Calculated properties

Task: estimate the HSE06@PBE result for orthorhombic Ba2OI2 (space group Cmmm, #65).
Answer: calculated band gap 3.60 eV

As measured, BaZrO3 (Pm-3m) has a band gap of 5.0 eV (perovskite, powder, optical spectroscopy).
Task: estimate the GGA-PBE result for cubic barium zirconate (space group Pm-3m, #221).
Answer: calculated band gap 3.25 eV

Q: What does WC give for tetragonal NaVO2S (space group P4/mmm, #123) (on the lattice of NaTaO2S)?
A: The calculated band gap is 0.00 eV.

Q: What does GGA-PBEsol give for tetragonal La2MnHfO6 (space group P4/mmm, #123) (at 1.5 GPa)?
A: The calculated band gap is 0.00 eV.

Task: estimate the GW (G0W0@PBE) result for tetragonal C3Si (space group P-4m2, #115) (+1% biaxial strain in the (001) plane).
Answer: calculated band gap 2.31 eV

Task: estimate the PW91 result for Ta2Cu (space group P4/mmm).
Answer: calculated band gap 0.00 eV

Task: estimate the WC result for orthorhombic Co3PdB2 (space group Fmm2, #42) (+3% uniaxial strain along [001]).
Answer: calculated band gap 0.00 eV

Q: What does SCAN give for BaPbRu2O6 (space group Imm2)?
A: The calculated band gap is 0.00 eV.